Computed values

| crystal | symmetry | system | method | remark | result | lab value |
|---|---|---|---|---|---|---|
| WMoS4 | Pm | - | HSE06@PBE | - | calculated band gap 1.32 eV | WMoS4 (alloy, P63/mmc): band gap 1.4 eV (photoluminescence at ambient conditions) |
| heptascandium decachloride (Sc7Cl10) | C2/m | - | DFT (PBEsol) | - | lattice constant a 18.79 Å; lattice constant b 3.498 Å; lattice constant c 12.20 Å | a = 18.62, b = 3.537, c = 12.25 Å (single crystal, single-crystal X-ray diffraction, on the paper's own axes) |
| RuCo2 | P-3m1 | - | DFT (PBEsol) | not the ground state | volume 11.5 Å³/atom | - |
| HfZr3O8 | Pmm2 | neutral Hf-on-Zr antisite (site 1 of 2), 24-atom cell | HSE06@PBE | - | calculated widest gap near the Fermi level 6.216 eV; calculated gap between filled and empty levels 6.216 eV | - |
| lanthanum borate (LaBO3) | Pnma | - | DFT (PBEsol) | - | volume 12.1 Å³/atom | volume 12.39 Å³/atom (296 K, diffraction) |
| Hf2Ta3C5 | R-3m | oxygen-for-carbon substitution (site 2 of 3), 20% O doping | TPSS | - | density of states within about 0.4 eV of the Fermi level 0.359 states/eV per atom | - |
| orthorhombic tridymite (silica) | C222_1 | - | PET-OMat-S (machine-learned potential) | - | volume 15.6 Å³/atom | volume 15.08 Å³/atom (diffraction) |
| InGaSe2 | P3m1 | freestanding sheet, 1-layer | DFT-LDA | doubtful | electron affinity 4.48 eV | - |
| Mo2STe3 | Imm2 | Bi substituting for Te (site 3 of 3), 16.7% Bi | rev-vdW-DF2 | doubtful | net spin moment of the cell 0.102 μB; largest spin moment on one atom 0.031 μB | - |
| ScVSi4 | F222 | - | vdW-DF-C09 | doubtful: it includes the strain energy of another functional's geometry | formation energy -0.46 eV/atom | - |
| CdHgZnTe3 | Imm2 | (010) surface, 4.5 Å film | r2SCAN meta-GGA | - | electron affinity 3.57 eV | - |
| zinc blende gallium nitride | - | carbon-for-nitrogen substitution, substituted fraction x = 1/16 | DFT (PBE) | doubtful: it includes the strain energy of another functional's geometry | substitution energy 3.17 eV | - |
| Si3GeSn2 | Imm2 | - | DFT (PBEsol) | without LO-TO splitting | highest zone-center phonon frequency 428 cm-1 | - |
| B20 PtAl | P2_13 | (001) face, thickness t = 4.9 Å | DFT (PBE) | - | density of states within about 0.2 eV of the Fermi level 0.535 states/eV per atom | - |
| Ga2AlP3 | P3m1 | neutral P vacancy (site 4 of 6), 36-atom cell | DFT (PBE) | - | mean outward shift of the defect site's first shell of neighbours -0.191 Å; largest shift of a host atom 0.196 Å | - |
| half-Heusler titanium cobalt antimonide | - | (110) face, thickness t = 6.2 Å | DFT (PBEsol) | doubtful: it includes the strain energy of another functional's geometry | surface energy 2.17 J/m2 | - |
| AsSbI6 | R3 | freestanding sheet, 1-layer | HSE06@PBE | - | calculated smallest direct gap 2.781 eV | - |
| GeSiO4 | P2_1 | (001) face, thickness t = 14.1 Å | HSE06@PBE | - | electron affinity 4.70 eV | - |
| MoP | P63/mmc | - | PET-OMAD-S (machine-learned potential) | - | volume 14.1 Å³/atom | MoP (P-6m2): volume 14.35 Å³/atom (diffraction) |
| antifluorite magnesium germanide | - | (111) face, thickness t = 11.0 Å | r2SCAN meta-GGA | - | calculated band gap 0.82 eV | bulk Mg2Ge (Fm-3m): band gap 0.54 eV (polycrystal) |
| W3Te2S4 | - | sheet | PBEsol+SOC | - | electron affinity 3.57 eV | - |
| protactinium diantimonide (PaSb2) | - | thin (100)-oriented layer, ~9 Å thick, outermost Sb replaced by P | HSEsol | - | electron affinity 4.12 eV | - |
| Al2AsP | P-4m2 | neutral P vacancy, 32-atom cell | DFT (PBE) | - | mean outward shift of the defect site's first shell of neighbours -0.182 Å; largest shift of a host atom 0.215 Å | - |
| Fe5Co4Ni | P4/mmm | - | PET-OMat-S (machine-learned potential) | - | elastic constant C44 113.7 GPa; Poisson's ratio (Hill average) 0.354 | - |